{"compound": "Ru₈Ge₂BP", "space_group": "I4mm", "method": "DFT (PBEsol)", "cell volume per atom [Å³ per atom]": 13}
{"compound": "SnGeO₄", "space_group": "Pmn2₁", "method": "rigid-ion Morse (force field)", "cell volume per atom [Å³ per atom]": 11}
{"compound": "MgCd3Se2Te2", "space_group": "Pm", "method": "DFT (PBEsol)", "cell volume per atom [Å³ per atom]": 31}
{"compound": "Ge₂ZrTiO₆", "space_group": "I4mm", "method": "DFT (PBE)", "cell volume per atom [Å³ per atom]": 14}
{"compound": "MgCdHgZnTe₄", "space_group": "C2", "method": "PET-OMat-S+D3(BJ) (machine-learned potential)", "cell volume per atom [Å³ per atom]": 33}
{"compound": "Pb₂CaWO₆", "space_group": "I4/m", "method": "r2SCAN+rVV10", "cell volume per atom [Å³ per atom]": 14}
{"compound": "CdHg4ZnSe3Te3", "space_group": "Cm", "method": "Stillinger-Weber (force field)", "cell volume per atom [Å³ per atom]": 30}
{"compound": "CdHgPCl", "space_group": "R3m", "method": "PBE+D3(BJ)", "cell volume per atom [Å³ per atom]": 28}
{"compound": "β-GaAlO₃", "method": "SevenNet-0 (machine-learned potential)", "cell volume per atom [Å³ per atom]": 10}
{"compound": "Sc₃Ga₅BAl₃N₁₂", "space_group": "P31m", "method": "r2SCAN+D3(BJ)-ATM", "cell volume per atom [Å³ per atom]": 11}
{"compound": "AlIn₂B₃N₆", "space_group": "P31m", "method": "DFT-LDA", "cell volume per atom [Å³ per atom]": 9}
{"compound": "γ-TiAl", "space_group": "P4/mmm", "method": "r2SCAN meta-GGA", "cell volume per atom [Å³ per atom]": 16}
{"compound": "Hf3TiC2N2", "space_group": "P4mm", "method": "PET-OMAD-S (machine-learned potential)", "cell volume per atom [Å³ per atom]": 11}
{"compound": "Li2GeWO6", "space_group": "R-3", "method": "PET-OMAD-S (machine-learned potential)", "cell volume per atom [Å³ per atom]": 10}
{"compound": "PtCu₃", "space_group": "Pmmm", "method": "SevenNet-l3i5 (machine-learned potential)", "cell volume per atom [Å³ per atom]": 13}
{"compound": "Cu₂NiSn", "space_group": "P2₁/m", "method": "SevenNet-0 (machine-learned potential)", "cell volume per atom [Å³ per atom]": 14, "measured": "Cu2NiSn (Fm-3m): volume 13.26 Å³/atom (diffraction)"}